First-principles data

## Ru4Ir3 (P3m1, No. 156), uniaxial strain ∥ [11-20]: +1.5%
DFT (PBEsol) results
V/N: 13.8 Å^3/atom

## V2Se5 (I4/mmm, No. 139), P = 1.5 GPa
DFT (PBEsol) results
V/N: 32.4 Å^3/atom

## HfVO4 (P4/mmm), at 3 GPa
CHGNet 0.3.0 (machine-learned potential) results
V/N: 10.0 Å^3/atom

## Sn4SSeTe2 (C2/m, No. 12)
DFT-LDA results
V/N: 27.0 Å^3/atom

## HFeO2 (Pmn21)
SevenNet-l3i5 (machine-learned potential) results
V/N: 8.6 Å^3/atom
lab value: HFeO2 (Cmc21): volume 9.31 Å³/atom (diffraction)

## Y2Li2MgSn (P-6m2, No. 187)
revPBE results
V/N: 25.1 Å^3/atom

## NaLiCu2Se2 (P4mm, No. 99), uniaxial strain ∥ [001]: -1.5%
DFT (PBEsol) results
V/N: 17.2 Å^3/atom

## zincblende Sn0.5Ge0.5, P = 6 GPa
DFT (PBE) results
V/N: 27.1 Å^3/atom

## ordered Bi2S1.5Te1.5 (R3m, No. 160), biaxial ε_∥ = +4.5%, (001) plane
PBE+D3(BJ) results
V/N: 30.2 Å^3/atom

## TbRhSi3 (I4mm), +0.75% biaxial strain in the (001) plane
DFT (PBE) results
V/N: 17.3 Å^3/atom

## δ-titanium dihydride (Fm-3m, No. 225)
r2SCAN meta-GGA results
V/N: 7.1 Å^3/atom
lab value: volume 7.25 Å³/atom (diffraction)

## PdNi3Ge4 (Pm), -2.4% biaxial strain in the (010) plane
DFT (PBEsol) results
V/N: 13.6 Å^3/atom

## TaNb2CN2 (C2, No. 5), biaxial ε_∥ = +1.2%, (100) plane
PET-OMat-S (machine-learned potential) results
V/N: 11.4 Å^3/atom

## ordered Sn0.375Ge0.625 (Pmm2, No. 25)
PET-OMat-S (machine-learned potential) results
V/N: 28.5 Å^3/atom

## ordered Ru2Ge0.5Si0.5 (P-6m2, No. 187)
DFT (PBEsol) results
V/N: 13.4 Å^3/atom

## Cu2HgSiTe4 (I-4, No. 82)
DFT (PBE) results
V/N: 29.0 Å^3/atom

## HgZn5Te6 (Pm)
Stillinger-Weber (force field) results
V/N: 29.2 Å^3/atom

## BaFe2P2O8 (P-1, No. 2), uniaxial strain ∥ [010]: +2.4%
r2SCAN meta-GGA results
V/N: 12.3 Å^3/atom

## CdFeTe2 (P-4m2, No. 115)
DFT (PBE) results
V/N: 31.4 Å^3/atom

## InGa2P2Sb (P3m1, No. 156)
PET-OMAD-S (machine-learned potential) results
V/N: 24.3 Å^3/atom

## In3Te2S (P-3m1), +1.5% biaxial strain in the (0001) plane
r2SCAN meta-GGA results
V/N: 27.9 Å^3/atom

## Hf2Si2CGe3 (Amm2, No. 38)
PET-OMat-S (machine-learned potential) results
V/N: 20.0 Å^3/atom

## Na2ThN2 (P-3), at 6 GPa
DFT (PBEsol) results
V/N: 14.6 Å^3/atom

## manganese disulfide (Pnnm, No. 58)
DFT (PBE) results
V/N: 14.4 Å^3/atom
lab value: MnS2 (Pa-3): volume 18.76 Å³/atom (diffraction)